DFT results

GGA-PBEsol run on Mg2AsI in No. 156, neutral I vacancy, 36-atom cell (remark: doubtful: the moment doesn't fit the electron count, so bands are partly filled on this k-mesh) finished: net spin magnetic moment per cell = 0.749 μ_B, highest spin magnetic moment among all atomic sites = 0.046 μ_B
SevenNet-0 (machine-learned potential) run on NbPS in No. 71 finished: mean atomic volume = 16.9 A^3/atom; vs experimental value: volume = 16.08 Å³/atom (diffraction)
GGA-PBEsol run on Zn6TeS2Se3 in C2, (100) surface, 6.0 Å film finished: nearest-neighbor distance averaged over all atoms = 2.332 angstrom, z_max − z_min of the slab's atomic positions = 4.456 angstrom, shortest interatomic distance = 2.264 angstrom
GGA-PBEsol run on Ru3Pt in P-6m2, Ag substituting for Ru (site 3 of 4), under -1% of biaxial strain in the (0001) plane, 4.17% Ag finished: density of states N(E) averaged over approximately EF ± 0.4 eV = 1.075 states/eV per atom